Simulation summary

SrCaHf2O6 [P4/mmm, tetragonal]
functional: PBE
CBM effective mass: 0.51 m_e

Cs3ZnCl5 [I4/mcm]
functional: PBE
CBM effective mass: 0.42 m_e

BaB2S4 [Cc, monoclinic], +2.4% isotropic strain within the (100) plane
functional: PBEsol+D3
remark: doubtful: the k-points may have missed a band edge, or a crossing of bands
CBM effective mass: 1.18 m_e

Ga4Te2SeS [P3m1, trigonal]
functional: PBE+D3(BJ)
remark: doubtful: the gap is so narrow that the bands may be inverted
CBM effective mass: 0.11 m_e

HfSi5N8 [I-4]
functional: GLLB-SC
CBM effective mass: 0.40 m_e

SrTiO3 [Amm2], on the lattice of BaTiO3
functional: PBE
CBM effective mass: 0.93 m_e
lab value: SrTiO3 (Pm-3m): electron mass = 1.8 mₑ (roughly, a density-of-states mass, at light doping, below 9 K, from the electronic specific heat, on Nb-doped single crystals)

HfS2 [Fd-3m]
functional: PBEsol
CBM effective mass: 0.25 m_e

InScO3 [R3c, rhombohedral]
functional: PBEsol
CBM effective mass: 0.39 m_e

Sc2InGaO6 [R3, rhombohedral], [0001] axis strained uniaxially by -1%
functional: PBEsol
CBM effective mass: 0.39 m_e

Al3AsSb2 [Imm2]
functional: PBE
remark: doubtful
CBM effective mass: 0.10 m_e

In4SiGe3O14 [R-3m, rhombohedral], [1-100] axis strained uniaxially by -3%
functional: r²SCAN
CBM effective mass: 0.23 m_e

Cd6HgTe7 [R3m, rhombohedral]
functional: PBE
remark: doubtful: the gap is so narrow that the bands may be inverted
CBM effective mass: 0.03 m_e